DFT results

Q: What does MACE-MPA-0 (machine-learned potential) give for CoNiSi$_{4}$ (space group No. 141)?
A: The V/N is 13.1 Å³ per atom.

Task: estimate the WC result for TiSn$_{2}$PtSe$_{8}$ (space group No. 12).
Answer: V/N 25.1 Å³ per atom

Q: What does MACE-MPA-0 (machine-learned potential) give for Hg$_{2}$SSe (space group No. 156) (biaxially strained by -2.4% in the (0001) plane)?
A: The V/N is 28.2 Å³ per atom.

Task: estimate the PBEsol result for SrBiO2I (space group Cmcm).
Answer: V/N 22.5 Å³ per atom
Experimentally, it has a volume of 22.80 Å³/atom (diffraction).

Q: What does PET-OMAD-S+D3(BJ) (machine-learned potential) give for SrCaO$_{2}$ (space group No. 187) (under uniaxial strain of +2% in the [1$\bar{1}$00] direction)?
A: The V/N is 14.7 Å³ per atom.

Q: What does optB88-vdW give for Sr$_{2}$HfSnO$_{6}$ (space group No. 12) (under 1.5 GPa pressure)?
A: The V/N is 13.6 Å³ per atom.

Task: estimate the r2SCAN result for HfTi3O8 (space group Pm).
Answer: V/N 17.5 Å³ per atom

Q: What does r2SCAN give for ZrMoCSi (space group No. 160)?
A: The V/N is 14.5 Å³ per atom.

Task: estimate the MACE-MPA-0 (machine-learned potential) result for SrMgTe$_{2}$ (space group No. 123).
Answer: V/N 33.1 Å³ per atom

Q: What does rev-vdW-DF2 give for Cu$_{2}$CdSnO$_{4}$ (space group No. 107)?
A: The V/N is 12.7 Å³ per atom.

Task: estimate the rev-vdW-DF2 result for CdMgSe$_{2}$ (space group No. 187).
Answer: V/N 30.1 Å³ per atom

Q: What does PBE give for HfZrTiN$_{3}$ (space group No. 44) (biaxially strained by -1% in the (001) plane)?
A: The V/N is 11.1 Å³ per atom.

Task: estimate the rev-vdW-DF2 result for CoAgAl (space group I4mm) (+1.6% uniaxial strain along [001]).
Answer: V/N 13.9 Å³ per atom

Q: What does PET-OMAD-S (machine-learned potential) give for Ag$_{2}$CuPb (space group No. 187) (under 4 GPa pressure)?
A: The V/N is 17.9 Å³ per atom.

Q: What does RPBE give for K2NiF4-type barium orthostannate?
A: The V/N is 17.7 Å³ per atom.
Measurements on Ba2SnO4 (I4/mmm) find a volume of 16.17 Å³/atom (diffraction).

Task: estimate the PET-MAD-S 1.6 (machine-learned potential) result for PbSiC$_{2}$ (space group No. 186).
Answer: V/N 14.2 Å³ per atom

Q: What does PBEsol give for Nb$_{3}$AsP$_{2}$ (space group No. 5) (biaxially strained by +0.8% in the (001) plane)?
A: The V/N is 16.3 Å³ per atom.

Q: What does r2SCAN give for B19 MoIr (space group Pmma)?
A: The V/N is 14.8 Å³ per atom.
In experiments on it, the volume is 14.64 Å³/atom (diffraction).

Task: estimate the PBE result for Hg$_{2}$SeTe (space group No. 38) (remark: doubtful).
Answer: V/N 29.0 Å³ per atom

Task: estimate the PBE result for ZrSi$_{2}$O$_{6}$ (space group No. 21).
Answer: V/N 17.4 Å³ per atom

Task: estimate the r2SCAN result for KLaZrTiO6 (space group P2/m).
Answer: V/N 13.0 Å³ per atom

Q: What does PBEsol+D3 give for lonsdaleite (carbon) (under 8 GPa pressure)?
A: The V/N is 5.5 Å³ per atom.
Experimentally, C (P63/mmc) at ambient pressure has a volume of 5.66 Å³/atom (diffraction).

Task: estimate the PBE result for Cr$_{3}$Co$_{4}$B$_{7}$ (space group No. 63).
Answer: V/N 8.3 Å³ per atom

Task: estimate the LDA result for Fe$_{3}$Au (space group No. 221).
Answer: V/N 12.3 Å³ per atom